Computed values

Q: What does HSE06 give for BiSb<sub>3</sub>Te<sub>6</sub> [Pm]?
A: The calculated VBM–CBM gap is 0.2 eV.
In experiments on BiSb3Te6 (alloy, R-3m), the band gap is 0.17 eV (FTIR absorption edge).

Task: estimate the PBE result for NiCoHfSi<sub>2</sub>(100) [I-4m2] (3.7 Å thick film).
Answer: electron work function 4.4 eV

Q: What does r²SCAN+D3(BJ) give for BiSbI<sub>6</sub> [P312]?
A: The volume is 43 A^3/atom.

Task: estimate the r²SCAN+rVV10 result for substitutional S on the N site (SN) (site 1 of 2) in beta-Si<sub>3</sub>N<sub>4</sub> (on 1 of 24 sublattice sites).
Answer: total spin moment m<sub>s</sub> of the cell 1 μ_B and maximum spin magnetic moment on a single atom 0.037 μ_B

Task: estimate the LDA result for a neutral H interstitial in CdO [Fm-3m] (32-atom cell, Cd-rich) (remark: doubtful).
Answer: ΔE<sub>f</sub> 0.0 eV

Q: What does PBEsol give for GdN(001) [Fm-3m] (9.8 Å thick film)?
A: The electron work function is 2.7 eV.

Q: What does r²SCAN+D4 give for In<sub>4</sub>Se<sub>3</sub>S [Pmn2<sub>1</sub>] (remark: doubtful: it includes the strain energy of another functional's geometry)?
A: The E<sub>form</sub> is -0.7 eV atom⁻¹.

Task: estimate the PBEsol result for the (110) surface of Pd [Fm-3m] (11.0 Å film).
Answer: E<sub>surf</sub> 2.0 J m-2
As measured, Pd (fcc, Fm-3m) has a mean surface energy of 2.1 J/m².

Task: estimate the PBE+D3(BJ) result for a 2D sheet of NiClI [R3m] (3 layers thick).
Answer: net magnetic moment μ 0.7 μB per atom

Task: estimate the PBEsol result for In<sub>2</sub>Ca<sub>3</sub>As<sub>4</sub>(001) [Pnnm] (4.3 Å thick film).
Answer: E<sub>surf</sub> 0.8 J m-2

Q: What does LDA give for a neutral Si vacancy in Si3As4 [P-43m] (28-atom cell)?
A: The mean outward NN displacement Δr around the defect is -0.630 Å and the largest host-atom relaxation distance is 0.822 Å.

Q: What does PBEsol give for Cd<sub>3</sub>Sc [P6<sub>3</sub>/mmc]?
A: The mean density of states in a window of roughly ±0.2 eV centred on E<sub>F</sub> is 0.625 states/eV per atom.